DFT results

We ran PBE0 on Zr15O29(TeO3) (P1, no. 1) and found that its net magnetization is 0.00 μ_B/atom. Measurements on Tc3Si (phase not stated) find a density of 9.822 g/cm³ (X-ray). We ran r²SCAN on Tc3Si (Immm, no. 71) and found that its ρ is 9.90 g/cm³, its energy relative to competing phases is 32 meV atom⁻¹, its cohesive energy of the solid is 6.15 eV atom⁻¹ and its N(EF) is 0.63 per eV per atom. We ran r²SCAN on a Cl interstitial defect (Cl(i)) in VMoC (P3m1, no. 156) and found that its V(host + one Cl atom) − V(host) is 16.2 Å3 and its change in total magnetization of the cell upon insertion of one Cl atom is 0.00 μ_B. Measurements on Tb2Ti2O7 (Fd-3m) find a bulk modulus of 206.3 GPa (single crystal, 300 K, resonant ultrasound spectroscopy). When Tb2Ti2O7 (Fd-3m) is calculated with r²SCAN, the bulk modulus B is 207 GPa.